vdW-DF-cx gives ZrO2 (space group P42/nmc) (under biaxial strain of -2% in the (001) plane) a cell volume per atom of 10.9 Å^3/atom. In the lab, unstrained ZrO2 (P42/nmc) shows a volume of 11.16 Å³/atom (diffraction). DFT-PBEsol gives Ge9Si (space group I-4m2) (+1.2% shear strain between [001] and [100]) (remark: without LO-TO splitting) a highest optical phonon frequency at Γ of 389 cm-1. DFT-r2SCAN predicts that CsMn2P2 (space group I4/mmm) (FM ordering) has a magnetic moment per atom of 0.81 μ_B/atom. Stillinger-Weber (force field) gives 15R-ZnS (space group R3m) (-1% uniaxial strain along [1-100]) a cell volume per atom of 19.7 Å^3/atom. In experiments on unstrained ZnS (15-layer polytype, R3m), the volume is 19.85 Å³/atom (diffraction). GLLB-SC predicts that InGaAl2N4 (space group I-4) (pressurized to 10 GPa) has a theoretical smallest direct gap of 3.939 eV. SevenNet-l3i5 (machine-learned potential) gives Al2CTe (space group R3m) (-2% uniaxial strain along [1-100]) a cell volume per atom of 18.4 Å^3/atom. DFT-PBE predicts that NbSn2 (space group Fddd) has a near-Fermi-level density of states (DOS, window half-width ≈ 0.4 eV) of 0.505 states/eV per atom. r2SCAN+D3(BJ) predicts that cubic Li3Bi has a Voigt–Reuss–Hill shear modulus of 26.12 GPa, a Young's modulus (Voigt–Reuss–Hill average) of 61.49 GPa, an elastic tensor component C11 of 45.48 GPa, an elastic tensor component C12 of 24.86 GPa and an elastic tensor component C44 of 47.74 GPa. DFT-r2SCAN predicts that Hf2ZrTi2O10 (space group R3m) has a hole eff. mass (directional harmonic avg.) of 0.719 m_e. DFT-PBEsol gives ScGaAl2N4 (space group P-42m) (-1.6% biaxial strain in the (001) plane) a strain component in the direction normal to (001) of 1.901 %. PBE+U gives SrMg5EuSi3 (space group P4mm) a largest on-site spin moment of 6.740 μ_B. DFT (LDA) gives Cd3Be3S5Se (space group P3m1) an electron effective mass of 0.21 m_e. DFT-PBE gives SnGe (space group Pmma) a longest Sn–neighbour distance in the first coordination sphere of 2.825 Å. DFT-PBE predicts that Ca2MgMoO6 (space group I4/m) (remark: without LO-TO splitting) has a highest optical phonon frequency at Γ of 795 cm-1. DFT-PBE gives YScAlN3 (space group P3m1) (on the lattice of YScGaN3) a mean NN distance of 2.259 Å and a mean distance between the aluminum site and the 6 closest atoms of 2.200 Å. optB88-vdW gives Hf3ZrO8 (space group Amm2) (-0.8% biaxial strain in the (001) plane) a theoretical smallest direct gap of 4.593 eV. vdW-DF-C09 gives AgBr (space group F-43m) an E − E_rocksalt of 122.2 meV/atom. PET-OMat-S (machine-learned potential) gives Ag2BrI (space group R3m) an E_f of -0.42 eV per atom. DFT-PBE gives Ni2Ti2P3F3 (space group R3) a cell volume per atom of 17.5 Å^3/atom. PET-OMAD-S (machine-learned potential) predicts that NbSiC2 (space group Pm) has a bulk modulus of 178 GPa. SevenNet-l3i5 (machine-learned potential) predicts that PtCu2Al2 (space group R3m) has a lowest Γ-point phonon frequency excluding acoustic modes (imaginary reported as negative) of 74.47 cm-1. DFT-r2SCAN gives Au2FeVF7 (space group Imma) a largest on-site spin moment of 3.830 μ_B. DFT-PBEsol predicts that Ca2TiSiO6 (space group Fm-3m) (+4.5% biaxial strain in the (001) plane, other dimensions held) has a strain energy of 55.51 meV/atom and an average in-plane stress (tensile positive) of 17.38 GPa. revTPSS predicts that NbMoAl4 (space group F222) (pressurized to 5 GPa) has a near-Fermi-level density of states (DOS, window half-width ≈ 0.2 eV) of 0.803 states/eV per atom. MS2 predicts that Ge5C (space group P3m1) has a cell volume per atom of 19.2 Å^3/atom. MACE-MPA-0 (machine-learned potential) gives BeTeO4 (space group I-4) a lowest Γ-point phonon frequency excluding acoustic modes (imaginary reported as negative) of 164.6 cm-1. DFT-r2SCAN predicts that Pb3TiZr2O9 (space group Cmmm) has a cell volume per atom of 13.8 Å^3/atom. revTPSS gives Cd4S3Te (space group Amm2) a theoretical band gap E_g of 0.38 eV. PBE+D3(BJ) predicts that AlBNAs (space group P-6m2) (pressurized to 1.5 GPa) (remark: without LO-TO splitting) has a highest optical phonon frequency at Γ of 969 cm-1. DFT-PBEsol predicts that low-temperature 4H-SrMnO3 (remark: not the ground state) has a crystal density of 5.474 g/cm^3, a mean NN distance of 1.994 Å, a unit-cell parameter a of 5.436 Å, a unit cell dimension b of 9.376 Å, a c-axis length of 9.073 Å and a shortest interatomic distance involving Mn of 1.848 Å. In the lab, it shows a = 5.444, b = 9.421, c = 9.063 Å (4-layer polytype, powder, 100 K, combined neutron and synchrotron X-ray Rietveld refinement, on the paper's own axes). DFT-PBEsol predicts that Mo2Si5C7 (space group R3m) (pressurized to 8 GPa) has a cell volume per atom of 10.6 Å^3/atom. PET-OMat-S (machine-learned potential) predicts that NiRu2 (space group Immm) has a bulk modulus of 251 GPa.